Task: estimate the r²SCAN result for AgGaTe2 (silver gallium telluride) in I-42d.
Answer: volume per atom 30.7 Å^3/atom
Measurements on it find a volume of 29.51 Å³/atom (diffraction).

Task: estimate the r2SCAN+U result for Ba4SrFeSb2O12 in R-3m.
Answer: net magnetic moment μ 0.30 μB per atom

Task: estimate the r²SCAN result for Tb2Ni6InAl9 in P6/mmm.
Answer: volume per atom 15.4 Å^3/atom

Q: What does LDA give for Lu2AgSi3 in Imm2?
A: The shear modulus G is 55 GPa and the Young's modulus is 142 GPa.